DFT results

We ran MACE-MPA-0+D3(BJ) (machine-learned potential) on ScHfTaO6 (P42nm) (+3% uniaxial strain along [100]) and found that its mean atomic volume is 12.3 Å^3/atom. We ran RPA@r2SCAN on Al1 Li2 O4 Rh1 (P2/m) and found that its E_f is -2.22 eV per atom. When Ga6 In1 Sb7 (R3m) is calculated with AM05 (remark: doubtful: it includes the strain energy of another functional's geometry), the E_f is -0.12 eV per atom. We ran PBEsol+DMFT on C1 N3 Ru1 W3 (Amm2) and found that its calculated Eg is 0.00 eV. When Cd2 Hg1 S3 Se1 Zn1 (Pm) is calculated with AM05, the mean atomic volume is 24.5 Å^3/atom. We ran HISS on rocksalt indium monoarsenide (-4.5% uniaxial strain along [110]) and found that its minimum optical phonon frequency ω_min at the Γ point (imaginary modes negative) is 93.65 1/cm. When Au1 Ca2 (Cmce) is calculated with GGA-PBEsol, the density of states within about 0.2 eV of the Fermi energy is 0.787 states/eV per atom. We ran r2SCAN+D3(BJ) on BaCO3 (Imm2) and found that its mean atomic volume is 15.9 Å^3/atom. As measured, BaCO3 (Pnma) has a volume of 15.23 Å³/atom (298 K, diffraction). When Ge2 Pb3 Sn5 (Imm2) is calculated with MACE-MPA-0 (machine-learned potential) (remark: without LO-TO splitting), the highest phonon wavenumber at q = 0 (without LO–TO splitting) is 193 1/cm. We ran vdW-DF-cx on Ag1 Cu5 Sn2 (Amm2) and found that its calculated Eg is 0.00 eV. When Al2 Rh1 Ru2 Ti1 (Cmmm) is calculated with GGA-PBEsol, the bulk modulus K is 222 GPa. When Ta2ZrTiN4 (Cmmm) is calculated with r²SCAN, the ρ_calc is 10.81 g cm⁻³, the average nearest-neighbor distance ⟨dNN⟩ is 2.171 Å, the lattice parameter a is 6.234 Å, the cell length b is 8.809 Å, the lattice constant c is 3.115 Å and the mean bond length between the Ta site and its 6 nearest neighbours is 2.204 Å.